DFT results

PBEsol+U run on AgEuHfO6W (space group F-43m) (remark: doubtful) finished: average DOS within approximately ±0.2 eV of the Fermi level = 0.237 states/eV per atom, spin polarisation of the electronic states near the Fermi level = 1.16 %
DFT (PBE) run on Sb2V2P3Cl3 (space group Pmm2) finished: magnetic moment per atom = 0.40 Bohr magnetons per atom
DFT (PBEsol) run on spinel trihafnium tetranitride (remark: doubtful) finished: low-frequency dielectric constant = 63.8 [experiment: Hf3N4 (amorphous): static permittivity 30 (film, grown by atomic layer deposition)]
MACE-MPA-0 (machine-learned potential) run on AlCCrTa (space group P63mc) (remark: without LO-TO splitting) finished: maximum zone-center phonon frequency (no LO-TO splitting) = 551 cm-1
DFT (PBE) run on ordered CuGa0.5Al0.5O2 (space group P-3m1) finished: theoretical Eg = 1.20 eV [experiment: CuGa0.5Al0.5O2 (alloy, R-3m): band gap 2.84 eV (optical absorption)]
HSE06@PBE run on ordered Ta0.25Nb0.75N (space group Pmm2) finished: theoretical minimum direct band gap = 1.278 eV
HSE06 hybrid DFT run on ordered ZnSe0.8Te0.2 (space group I-4m2) finished: theoretical minimum direct band gap = 2.076 eV
DFT-LDA run on ordered Ge0.5Si0.5O2 (space group F-43m), on the lattice of SnSiO4 finished: theoretical minimum direct band gap = 1.456 eV
r²SCAN+rVV10 run on tetragonal FeTe (space group P4/nmm) (remark: doubtful: the cells may be in different spin or electronic states, so their differences needn't come from the stated change) finished: GH = 17.82 GPa, E_Hill = 45.25 GPa, elastic tensor component C11 = 66.52 GPa, elastic tensor component C12 = 46.77 GPa, elastic tensor component C13 = 24.57 GPa, elastic tensor component C33 = 26.62 GPa
r²SCAN+rVV10 run on ordered HfS0.5Se0.5Te (space group P3m1), P3m1 order with 30% unlike pairs finished: average DOS within approximately ±0.4 eV of the Fermi level = 0.189 states/eV per atom
r2SCAN meta-GGA run on Mg2Cu (space group Fddd), -1% uniaxial strain along [010] finished: average DOS within approximately ±0.4 eV of the Fermi level = 0.305 states/eV per atom, strain energy per atom = 0.634 meV/atom, stress along the uniaxial loading direction (positive for tension) = -0.965 GPa
DFT (PBEsol) run on indium trichloride, sheet finished: electron affinity (EA) = 4.15 eV
DFT (PBEsol) run on CdMgO3Zn (space group P3m1) finished: electron band mass = 0.20 m_0
DFT (PBE) run on O9Pb3SnTi2 (space group Pm), +1.6% uniaxial strain along [010], other dimensions held finished: mean nearest-neighbour distance = 2.028 Å, minimum first-shell distance around Pb = 2.449 Å, distance from lead to the furthest atom in its first coordination sphere = 2.990 Å
DFT (PBEsol) run on ordered Ga0.5Al0.5As (space group P3m1), -2% biaxial strain in the (0001) plane finished: strain energy per atom = 9.852 meV/atom, mean biaxial stress (tension positive) = -3.493 GPa
SevenNet-0 (machine-learned potential) run on AlLa2O6Sc (space group C2/m) finished: B0 = 158 GPa
DFT-LDA run on As2Ga2InP (space group Imm2), -1% biaxial strain in the (001) plane finished: average volume per atom = 23.0 A^3/atom
DFT (PBE) run on fcc nickel finished: elastic tensor component C11 = 272.7 GPa, elastic tensor component C12 = 153.7 GPa, elastic tensor component C44 = 128.1 GPa [experiment: C11 246.5 GPa (cubic, single crystal, 298 K), C12 150 GPa (fcc, single crystal), C44 118.5 GPa (single crystal, magnetically saturated)]
DFT (PBEsol) run on FeMnO6Y2 (space group Fm-3m) finished: theoretical Eg = 0.00 eV
DFT-LDA run on ordered Si0.5Ge0.3Sn0.2 (space group R3m) finished: elastic tensor component C33 = 145.2 GPa, elastic tensor component C44 = 34.11 GPa, isotropic Poisson ratio (VRH) = 0.284, empirically estimated Vickers hardness = 5.460 GPa, vL (polycrystal) = 5.216 km/s, shear sound speed (polycrystalline) = 2.865 km/s
PET-OMat-S (machine-learned potential) run on CoLa2O6Si (space group P4/mmm) finished: B0 = 154 GPa
DFT (PBE) run on chalcopyrite zinc germanium diarsenide finished: lattice constant a = 5.755 Å, c-axis length = 11.37 Å, D_calc = 5.078 g/cm3, mean nearest-neighbour distance = 2.482 Å, minimum first-shell distance around As = 2.481 Å, distance from arsenic to the furthest atom in its first coordination sphere = 2.482 Å [experiment: a = 5.672, c = 11.153 Å (chalcopyrite, 298 K), density 5.325 g/cm³ (chalcopyrite, 298 K, X-ray)]
MACE-MPA-0 (machine-learned potential) run on Ba2BiNbO6 (space group Pmm2) finished: average volume per atom = 18.2 A^3/atom
GFN1-xTB (tight binding) run on In2PAs (space group P-4m2), -1.5% biaxial strain in the (001) plane finished: strain energy per atom = 2.463 meV/atom, mean biaxial stress (tension positive) = -0.964 GPa